Computed values

compound & functional & V/N [Å3/atom] & measured \\
\hline
wurtzite silicon carbide & PET-MAD-S 1.6 (machine-learned potential) & 10.4 & volume = 10.34 Å³/atom (diffraction) \\